Task: estimate the PBEsol+D3 result for rutile MgF2 (P4_2/mnm, #136) (uniaxial [110] strain of +0.8%).
Answer: hole mass (harmonic mean over directions) 2.928 m_e, energy relative to the unstrained cell 0.248 meV/atom and uniaxial stress, positive in tension 1.494 GPa

Q: What does PBEsol0 give for Y2ScBiO6 (R3, #146)?
A: The calculated smallest direct gap is 4.873 eV.

Task: estimate the PBEsol result for AlTaO4 (Pbcn, #60) ((010)-plane biaxial strain: +0.8%).
Answer: calculated smallest direct gap 3.433 eV

Task: estimate the PBE result for In3GaP2As2 (Cm) (-0.8% biaxial strain in the (010) plane).
Answer: lattice constant a 13.85 Å, lattice constant b 4.227 Å, lattice constant c 7.264 Å, density 4.963 g/cm³, mean distance to the nearest neighbour 2.512 Å and shortest distance from As to its first shell of neighbours 2.504 Å

Experimentally, YTaO4 (C2/c) has an optical gap of 5.0 eV (single crystal, absorption edge from Tauc plots of polarized transmittance).
Task: estimate the HSE06 result for YTaO4 (P-4m2, #115).
Answer: calculated smallest direct gap 4.288 eV

Task: estimate the PBEsol result for MoVSi (F-43m, #216).
Answer: calculated band gap 0.00 eV

Q: What does HSE06 give for B2AsSb (P-4m2, #115) (biaxially strained by +2% in the (001) plane, cell otherwise fixed)?
A: The calculated smallest direct gap is 1.480 eV.

Q: What does PBE give for La2Y2Lu2O9 (P3m1, #156) (uniaxial [0001] strain of +2.4%)?
A: The calculated smallest direct gap is 3.757 eV.